Computed values

| compound | space group | system | method | remark | result | measured |
|---|---|---|---|---|---|---|
| tetragonal GaAs (gallium arsenide) | P4<sub>2</sub>/mnm | - | PET-OMat-S (machine-learned potential) | - | volume 25 Å³ per atom | GaAs (F-43m): volume = 22.59 Å³/atom (diffraction) |
| rhombohedral Cu<sub>3</sub>Si<sub>2</sub> | R-3m | +3.38% [0001]/[1-100] shear strain | PET-OMAD-S (machine-learned potential) | - | lowest optical phonon at the zone centre (negative if imaginary) 81.21 cm⁻¹ | - |
| trigonal CMo<sub>3</sub>N<sub>3</sub>Ti | P3m1 | - | r2SCAN meta-GGA | doubtful: the average over energy may be far from the value at the Fermi level itself, and can even change the other way | density of states within about 0.2 eV of the Fermi level 0.410 states/eV per atom | - |
| Fe2RuAl3 | P4/mmm | - | r2SCAN meta-GGA | doubtful: it relaxed to a cell whose proportions differ from the given one's by over 8%; without LO-TO splitting | highest zone-center phonon frequency 392 cm⁻¹ | - |